DFT results

crystal, space group, system, functional, result, measured
Na2NiO2, C2/m, "Cu substituting for Ni, 1 in 7", r2SCAN, lattice constant a 5.349 Å; lattice constant b 9.501 Å; lattice constant c 2.843 Å; mean distance from the doped site to its 4 nearest neighbours 1.948 Å; change in volume per atom 0.892 %, -
WMoGeSi3, P4mm, -, PBEsol, lattice constant a 3.225 Å; lattice constant c 7.917 Å; density 8.809 g/cm³; mean distance to the nearest neighbour 2.597 Å; mean distance from Mo to its 10 nearest neighbours 2.638 Å, -
WMo3S6Se2, P3m1, "Bi substituting for S (site 4 of 6), 1 in 18", PBE+D3(BJ), lattice constant a 3.181 Å; lattice constant c 25.00 Å; mean distance from the doped site to its 3 nearest neighbours 2.899 Å; change in volume per atom 2.117 %, -
FePd4, R-3m, -, PBE, lattice constant a 2.767 Å; lattice constant c 33.51 Å, -
AuCrS2, R-3m, -, PBE, lattice constant a 3.552 Å; lattice constant c 21.35 Å; density 6.684 g/cm³; mean distance to the nearest neighbour 2.334 Å; shortest distance between two atoms 2.312 Å, "a = 3.502, c = 21.531 Å (powder X-ray diffraction)"
Mg2Zn3S5, Cm, -, r2SCAN, lattice constant a 6.732 Å; lattice constant b 3.887 Å; lattice constant c 16.05 Å, -
InAl4P3As2, Cm, -, PBE, lattice constant a 13.31 Å; lattice constant b 4.010 Å; lattice constant c 9.829 Å, -
HfZr3N4, Cmmm, "Bi_Hf defect, 1-in-4 replacement", r2SCAN, lattice constant a 6.520 Å; lattice constant b 9.213 Å; lattice constant c 3.257 Å; mean distance from the doped site to its 6 nearest neighbours 2.394 Å; change in volume per atom 2.533 %, -
Hf2TiSe6, P-3m1, "vanadium-for-titanium substitution, 1-in-4 replacement", PBE+D3(BJ), lattice constant a 3.641 Å; lattice constant c 17.93 Å; mean distance from the doped site to its 6 nearest neighbours 2.549 Å; change in volume per atom -0.598 %, -
Ge2SiC, P3m1, -, PBEsol, lattice constant a 3.539 Å; lattice constant c 6.004 Å; density 4.725 g/cm³; mean distance to the nearest neighbour 2.060 Å; shortest distance between two atoms 1.906 Å, -
Ta3NbO10, Cm, "F_O defect (site 7 of 8), 1-in-20 replacement", PBE, lattice constant a 7.801 Å; lattice constant b 7.758 Å; lattice constant c 6.885 Å; mean distance from the doped site to its 3 nearest neighbours 2.207 Å; change in volume per atom 0.964 %, -
CuAl2-type Ta2Ni, I4/mcm, "Co_Ni defect, 1-in-8 replacement", PBEsol, lattice constant a 6.148 Å; lattice constant c 4.825 Å; mean distance from the doped site to its 10 nearest neighbours 2.561 Å; change in volume per atom -0.116 %, -
RuNiGeSi, Pmn21, -, r2SCAN, lattice constant a 3.095 Å; lattice constant b 5.510 Å; lattice constant c 6.290 Å; density 8.064 g/cm³; mean distance to the nearest neighbour 2.362 Å; shortest distance between two atoms 2.331 Å, -
HfZrO4, P21, -, PBE, lattice constant a 5.165 Å; lattice constant b 5.218 Å; lattice constant c 5.351 Å, -
Pd2Se3S, Pc, "As substituting for Se (site 2 of 3), 16.7% As", rev-vdW-DF2, lattice constant a 6.117 Å; lattice constant b 6.174 Å; lattice constant c 6.115 Å; mean distance from the doped site to its 3 nearest neighbours 2.492 Å, -
FeCoNi, I4mm, "Zn substituting for Fe, 1 in 9", PBE, lattice constant a 2.495 Å; lattice constant c 10.83 Å; mean distance from the doped site to its 12 nearest neighbours 2.549 Å; change in volume per atom 0.305 %, -